- platinum in Fm$\bar{3}$m: PBEsol volume 15.0 Å³ per atom [lab value: volume = 15.08 Å³/atom (diffraction)]
- W$_2$IrNi in P4/mmm: LDA volume 13.6 Å³ per atom
- ZnN6 in P21/c, +1% biaxial strain in the (001) plane: r2SCAN+D3(BJ) longest distance from Zn to its first shell of neighbours 2.033 Å, strain normal to the (001) plane -1.028 %
- Li$_2$AgAuTiS$_4$ in I222: rev-vdW-DF2 mean electron mass 0.55 electron masses